compound	space group	case	functional	remark	result	experiment
Ga4N2PAs	Pm	-	DFT (PBEsol)	-	unit-cell edge length a 5.929 Å; lattice constant b 3.526 Å; cell parameter along the c axis 6.146 Å; mass density 5.335 g/cc; avg. NN distance r_NN 2.075 Å; lattice parameter β (conventional cell) 90.03 deg	-
GeSe	-	2D sheet	DFT (PBE)	-	unit-cell edge length a 3.661 Å; avg. NN distance r_NN 2.563 Å; separation of the outermost nuclei along the surface normal 1.449 Å; d_min(Ge–first shell) 2.563 Å; maximum first-shell bond length around germanium 2.563 Å	-
AuCu3-type YSn3	Pm-3m	-	DFT (PBEsol)	-	unit-cell edge length a 4.645 Å; mass density 7.373 g/cc; avg. NN distance r_NN 3.285 Å; d_min(Y–first shell) 3.285 Å; maximum first-shell bond length around yttrium 3.285 Å	a = 4.667 Å (experimental value quoted from Kawashima et al.)
RbCoS2O8	C2/m	-	PBE+U	-	unit-cell edge length a 8.793 Å; lattice constant b 5.160 Å; cell parameter along the c axis 8.393 Å; lattice parameter β (conventional cell) 90.50 deg	-
AlN	-	under biaxial strain of -1% in the (0001) plane	DFT (PBE)	-	unit-cell edge length a 3.097 Å; cell parameter along the c axis 5.043 Å; mass density 3.249 g/cc; avg. NN distance r_NN 1.890 Å; d_min(N–first shell) 1.890 Å; maximum first-shell bond length around nitrogen 1.910 Å	unstrained AlN (P63mc): density = 3.255 g/cm³; unstrained AlN (wurtzite, P63mc): a = 3.111 Å
baddeleyite-type NbNO	-	-	DFT (PBEsol)	-	unit-cell edge length a 4.951 Å; lattice constant b 5.019 Å; cell parameter along the c axis 5.166 Å; mass density 6.456 g/cc; avg. NN distance r_NN 2.004 Å; lattice parameter β (conventional cell) 99.92 deg	a = 4.97, b = 5.033, c = 5.193 Å (298 K, X-ray diffraction, on the paper's own axes)
ordered Sn0.5Si0.5O2	Fmmm	-	DFT (PBE)	-	unit-cell edge length a 5.576 Å; lattice constant b 13.36 Å; cell parameter along the c axis 15.04 Å; mass density 2.500 g/cc; avg. NN distance r_NN 1.721 Å	-
In6AlAs7	Cm	+1.6% [100] uniaxial strain	DFT (r2SCAN)	-	unit-cell edge length a 18.92 Å; lattice constant b 4.251 Å; cell parameter along the c axis 10.46 Å; mass density 5.305 g/cc; avg. NN distance r_NN 2.594 Å; d_min(In–first shell) 2.634 Å	-
PbGeBi2	R3m	-	DFT (LDA)	-	unit-cell edge length a 4.082 Å; cell parameter along the c axis 23.78 Å; mass density 10.13 g/cc; avg. NN distance r_NN 3.003 Å	-
Co7NiSi8	R3	+1.5% biaxial strain in the (0001) plane	DFT (PBEsol)	-	unit-cell edge length a 6.301 Å; cell parameter along the c axis 15.09 Å; mass density 6.683 g/cc; avg. NN distance r_NN 2.314 Å; d_min(Co–first shell) 2.291 Å; maximum first-shell bond length around cobalt 2.773 Å	-
MnAu2	I4/mmm	at 15 GPa	DFT (PBE)	-	unit-cell edge length a 3.283 Å; cell parameter along the c axis 8.575 Å; mass density 16.14 g/cc; avg. NN distance r_NN 2.698 Å; d_min(Mn–first shell) 2.698 Å; maximum first-shell bond length around manganese 2.912 Å	MnAu2 (I4/mmm) at ambient pressure: a = 3.363 Å (293 K, X-ray diffraction); MnAu2 (body-centred tetragonal, I4/mmm) at ambient pressure: density = 15.33 g/cm³ (powder, Debye-Scherrer X-ray diffraction)
YAgGe	P-62m	-	DFT (r2SCAN)	-	unit-cell edge length a 7.141 Å; cell parameter along the c axis 4.210 Å; mass density 7.218 g/cc; avg. NN distance r_NN 2.808 Å	-
ordered Cd0.5Hg0.5Se	P-4m2	-	DFT (PBEsol)	-	unit-cell edge length a 4.325 Å; cell parameter along the c axis 6.101 Å; mass density 6.852 g/cc; avg. NN distance r_NN 2.639 Å	-
ZnV2O6	C2	under biaxial strain of +2.25% in the (001) plane	DFT (PBEsol)	doubtful	unit-cell edge length a 10.12 Å; mass density 3.528 g/cc; maximum first-shell bond length around zinc 1.937 Å; strain along the (001) plane normal -0.931 %	-
MgSe2O5	C2/c	-	DFT (PBEsol)	-	unit-cell edge length a 7.933 Å; lattice constant b 10.66 Å; cell parameter along the c axis 5.574 Å; mass density 4.114 g/cc; avg. NN distance r_NN 1.757 Å; lattice parameter β (conventional cell) 116.0 deg	-
TaNbC	P3m1	+0.75% biaxial strain in the (0001) plane	DFT (PBEsol)	-	unit-cell edge length a 3.126 Å; cell parameter along the c axis 4.915 Å; mass density 11.41 g/cc; avg. NN distance r_NN 2.185 Å; d_min(Ta–first shell) 2.183 Å; maximum first-shell bond length around tantalum 2.183 Å	-
ordered In0.75Ga0.25N	Amm2	under an applied pressure of 6 GPa	DFT (PBE)	-	unit-cell edge length a 3.429 Å; lattice constant b 6.879 Å; cell parameter along the c axis 9.745 Å; mass density 6.795 g/cc; avg. NN distance r_NN 2.047 Å; mean distance between the nitrogen site and the 4 closest atoms 2.107 Å	-
Ru2CoAl3	P-3m1	-	DFT (PBE)	-	unit-cell edge length a 4.185 Å; cell parameter along the c axis 5.130 Å; mass density 7.300 g/cc; avg. NN distance r_NN 2.536 Å	-
In2GaP3	P3m1	-	DFT (PBEsol)	-	unit-cell edge length a 4.052 Å; cell parameter along the c axis 9.960 Å; mass density 4.599 g/cc; avg. NN distance r_NN 2.447 Å; d_min(P–first shell) 2.351 Å; maximum first-shell bond length around phosphorus 2.547 Å	-
Ga2AlBN4	P3m1	under an applied pressure of 8 GPa	DFT (PBEsol)	-	unit-cell edge length a 2.983 Å; cell parameter along the c axis 9.828 Å; mass density 5.115 g/cc; avg. NN distance r_NN 1.761 Å	-
Er3Fe2Ge3	Cmcm	-	DFT (PBE)	-	unit-cell edge length a 4.157 Å; lattice constant b 10.59 Å; cell parameter along the c axis 13.76 Å	-
ordered W0.5Mo0.5STe	Pm	-0.8% [010] uniaxial strain	PBE+D3(BJ)	-	unit-cell edge length a 6.020 Å; lattice constant b 3.250 Å; cell parameter along the c axis 13.09 Å; mass density 7.774 g/cc; avg. NN distance r_NN 2.518 Å; d_min(W–first shell) 2.388 Å	-
MnPSe3	R-3	under an applied pressure of 2 GPa	rev-vdW-DF2	-	unit-cell edge length a 6.274 Å; cell parameter along the c axis 18.93 Å; mass density 4.983 g/cc; avg. NN distance r_NN 2.309 Å; d_min(P–first shell) 2.222 Å; maximum first-shell bond length around phosphorus 2.224 Å	MnPSe3 (rhombohedral layered van der Waals, R-3) at ambient pressure: a = 6.387, c = 19.996 Å (hexagonal setting, diffraction)
FeTaO4	F222	-	DFT (PBEsol)	-	unit-cell edge length a 5.434 Å; lattice constant b 5.435 Å; cell parameter along the c axis 9.914 Å; mass density 6.823 g/cc; avg. NN distance r_NN 1.968 Å; d_min(Fe–first shell) 1.979 Å	-